First-principles data

Sc2TiAs3 (I4/mmm)
functional: HSE06 hybrid DFT
theoretical E_g: 0.0 eV

TiRh2Al (Fm-3m)
functional: DFT (PBEsol)
average volume per atom: 14 Å³/atom

Pb2Mg3S4Se (R3m)
functional: DFT (PBEsol)
average volume per atom: 27 Å³/atom

C30H15IN9 (P1), at p = 1 GPa
functional: rVV10
average volume per atom: 11 Å³/atom
experiment: C30H15IN9 (P1) at ambient pressure: volume = 12.48 Å³/atom (293 K, diffraction)